First-principles data

HSE06 run on hexagonal ScLuY₂O₆ [P6̄m2, #187] finished: calculated minimum direct band gap = 4.946 eV
HSEsol+SOC run on orthorhombic CdS(010) surface [Pmmn, #59], 12.7 Å thick film finished: calculated minimum direct band gap = 2.375 eV; vs measured: bulk CdS (P63mc): band gap 2.42 eV